Simulation summary

| compound | system | functional | average volume per atom [Å³/atom] | experimental value |
|---|---|---|---|---|
| brannerite-type thorium titanate | ε_[001] = +2%, uniaxial | SevenNet-l3i5 (machine-learned potential) | 13 | unstrained ThTi2O6 (C2/m): volume = 12.86 Å³/atom (diffraction) |